Simulation summary

- triclinic AgF₆Pt (P-1): DFT-r2SCAN ΔHf -1.5 eV/atom
- alpha-molybdenum(III) chloride: r2SCAN+rVV10 density 3.70 g/cm3, cohesion energy 3.75 eV/atom; vs expt.: density = 3.74 g/cm³ (α)
- α-BiI (C2/m): r2SCAN+D4 calculated electronic band gap 1.0 eV; vs expt.: band gap = 0.17 eV (roughly, a direct gap, at 80 K, by angle-resolved photoemission, on a single crystal)
- orthorhombic AuLiS (Fddd): DFT-HSE06 calculated electronic band gap 2.1 eV
- tetragonal sodium bismuth tetrafluoride (NaBiF₄) (P4/mmm): DFT-HSE06 ΔHf -2.6 eV/atom
- ZrCo3BeB (P6/mmm): DFT-r2SCAN net magnetic moment μ 0.1 μ_B/atom
- orthorhombic K₂AlF₅·H₂O (Cmcm): DFT-r2SCAN ΔHf -2.9 eV/atom
- cubic AlF₆Hg₂Sc (Fm-3m): DFT-r2SCAN ΔHf -2.8 eV/atom